Computed values

Task: estimate the HSE06@PBE result for the (010) surface of Ga3AlPAs3 [Cm] (9.9 Å film).
Answer: ionization potential (IP) 5.51 eV

Task: estimate the WC result for a (11-20)-oriented surface of trigonal AlAs3BIn [P3m1] (3.9 Å thick layer).
Answer: ionization potential (IP) 5.34 eV

Q: What does DFT (r2SCAN) give for a (001)-oriented surface of alpha-H2Mg [P42/mnm] (6.0 Å thick layer)?
A: The ionization potential (IP) is 5.95 eV.

Task: estimate the DFT (LDA) result for a 2D sheet of rhombohedral MoSeTe [R3m] (layer number N = 1) (remark: doubtful).
Answer: ionization potential (IP) 5.61 eV

Q: What does DFT (r2SCAN) give for a 2D sheet of ε-InSe [P-6m2] (number of layers: 2)?
A: The ionization potential (IP) is 5.91 eV.

Q: What does PBE+D3(BJ) give for a 2D sheet of hexagonal InS [P63/mmc] (number of layers: 2)?
A: The ionization potential (IP) is 6.12 eV.

Q: What does r2SCAN+D3(BJ) give for a 2D sheet of trigonal GeSSe [P3m1] (number of layers: 3) (remark: doubtful)?
A: The ionization potential (IP) is 5.72 eV.

Task: estimate the optB88-vdW result for a 2D sheet of 3R-S2W (number of layers: 4) (remark: doubtful).
Answer: ionization potential (IP) 5.15 eV
Experimentally, S2W (R3m) has an ionisation energy of 5.74 eV (film, 1 layer).

Task: estimate the r2SCAN+rVV10 result for the (10-10) surface of Hg3Zn2CdS3Se3 [P31m] (12.4 Å film).
Answer: ionization potential (IP) 5.94 eV

Task: estimate the DFT-PBE result for the (001) surface of HfZrO4 [P21] (15.8 Å film).
Answer: ionization potential (IP) 4.51 eV

Task: estimate the DFT-PBE result for a (100)-oriented surface of orthorhombic Al3AsP2 [Imm2] (11.8 Å thick layer).
Answer: ionization potential (IP) 5.58 eV

Task: estimate the PBE+D3(BJ) result for a 2D sheet of trigonal PtS2 [P-3m1] (number of layers: 3).
Answer: ionization potential (IP) 5.40 eV